Computed values

LDA run on SnPbSi6 (P-42m) (remark: doubtful) finished: shear modulus (Hill average) = 42.59 GPa, Young's modulus (Hill average) = 107.6 GPa, elastic constant C11 = 116.5 GPa, elastic constant C12 = 57.65 GPa, elastic constant C13 = 52.83 GPa, elastic constant C33 = 120.7 GPa
PBE run on In8N5P3 (P3m1), +1.5% biaxial strain in the (0001) plane finished: volume = 19.8 Å³/atom
PBEsol run on SnGe7Si4 (Cm, No. 8) finished: lattice constant a = 14.87 Å, lattice constant b = 3.984 Å, lattice constant c = 9.537 Å, density = 4.520 g/cm³, mean distance to the nearest neighbour = 2.411 Å, β of the conventional cell = 105.9 °
GW (G0W0@PBE) run on 2H-silicon carbide (P6_3mc, No. 186), +2% biaxial strain in the (0001) plane, other dimensions held finished: calculated band gap = 3.26 eV [lab value: unstrained SiC (2H, P63mc): band gap = 3.2 eV]
MACE-MPA-0 (machine-learned potential) run on zinc-blende InSb (F-43m) finished: volume = 36.1 Å³/atom [lab value: volume = 33.98 Å³/atom (diffraction)]
PBE+D3(BJ) run on CdZnTe2 (P3m1), -0.75% biaxial strain in the (0001) plane finished: electron effective mass = 0.08 m_e
rSCAN run on titania (TiO2) (Pnma, No. 62) finished: volume = 16.7 Å³/atom [lab value: TiO2 (P42/mnm): volume = 10.41 Å³/atom (diffraction)]
GW (G0W0@PBE) run on Sc2AlN3 (P-3m1, No. 164), on the lattice of Sc2GaN3 finished: calculated smallest direct gap = 2.955 eV